First-principles data

VCoGa8 [#74] was studied in r2SCAN meta-GGA, where its density equals 6.35 g/cm³, its energy above competing phases equals 24 meV/atom, its cohesive energy equals 3.37 eV/atom and its states at Fermi level equals 0.27 per eV per atom. Within r2SCAN meta-GGA, KMg2InS4 [#121] is found to have a density of 2.73 g/cm³, an energy above competing phases of 111 meV/atom and a cohesive energy of 3.62 eV/atom. Nb2V3MoFe3 [#74] was studied in r2SCAN meta-GGA, where its calculated band gap equals 0.00 eV. vanadium(III) oxyfluoride [#40] was studied in r²SCAN+rVV10, where its net magnetic moment equals 0.67 μB per atom. CaCu4P2 [#166] was studied in HSE06 hybrid DFT, where its volume equals 15.1 Å³ per atom. ordered BaZrTe0.75Se2.25 [#6] was studied in r²SCAN+D3, where its formation energy equals -1.84 eV per atom. BaHgSnS4 [#40] was studied in r2SCAN meta-GGA, where its density equals 4.85 g/cm³, its energy above competing phases equals -18 meV/atom and its cohesive energy equals 3.55 eV/atom. As measured, BaHgSnS4 (β, orthorhombic) has a density of 5.01 g/cm³ (calculated from X-ray cell). Ni2Ga2O5 [#12] was studied in r²SCAN+U, where its density equals 6.23 g/cm³ and its energy above competing phases equals 41 meV/atom. Within r²SCAN+rVV10, LiAgS [F-43m] is found to have a density of 4.63 g/cm³, an energy above competing phases of 50 meV/atom and a cohesive energy of 3.38 eV/atom. CrCoB [Pnma] (no spin) was studied in r2SCAN meta-GGA, where its shear modulus equals 175 GPa and its Young's modulus equals 444 GPa. ferric fluoride [#194] was studied in r²SCAN+U, where its largest atomic moment equals 4.06 μB, its magnetisation equals 0.00 T and its lead of parallel spins over the best other order equals -181.7 meV per magnetic atom. Measurements on FeF3 (Fd-3m) find an ordered moment of 3.32 μB (for Fe, by neutron scattering). Measurements on FeF3 (R-3c) find a saturation magnetisation of 0.004 T (300 K, weak ferromagnetic moment). BiTh3Se4Br [#6] was studied in HSEsol, where its volume equals 26.2 Å³ per atom. TaIrP [#62] was studied in r2SCAN meta-GGA, where its volume equals 14.3 Å³ per atom. Within r²SCAN+rVV10, MnCN2 [Pnma] is found to have a net magnetic moment of 0.00 μB per atom. Within r²SCAN+rVV10, Pb2OICl [Cmme] is found to have a formation energy of -1.21 eV per atom. Li4OsO5 [#2] was studied in r2SCAN meta-GGA, where its density equals 5.77 g/cm³ and its cohesive energy equals 4.69 eV/atom. Within r²SCAN+U, Ba2BeUO6 [Fm-3m] is found to have a volume of 13.5 Å³ per atom. Within r²SCAN+U, FeF4 [R-3] is found to have a volume of 15.0 Å³ per atom. K2S2O6 [P-3m1] was studied in DFT (PBE), where its density equals 2.30 g/cm³, its energy above competing phases equals 45 meV/atom and its cohesive energy equals 4.27 eV/atom. Experimentally, K2S2O6 (P321) has a density of 2.278 g/cm³ (trigonal). Within r2SCAN meta-GGA, Co5Al4Si2 [#71] is found to have a bulk modulus of 177 GPa. Within r2SCAN meta-GGA, CsReI2Cl2 [#15] is found to have a volume of 38.4 Å³ per atom. ordered Na0.5Li0.5MgN [#11] was studied in r2SCAN meta-GGA, where its density equals 2.31 g/cm³ and its cohesive energy equals 3.19 eV/atom. SiO2N [#148] was studied in r2SCAN meta-GGA, where its density equals 1.87 g/cm³, its energy above competing phases equals 11 meV/atom and its cohesive energy equals 6.04 eV/atom. Within r²SCAN+rVV10, TlP6Cl [#8] is found to have a density of 3.78 g/cm³, an energy above competing phases of 54 meV/atom and a cohesive energy of 3.37 eV/atom.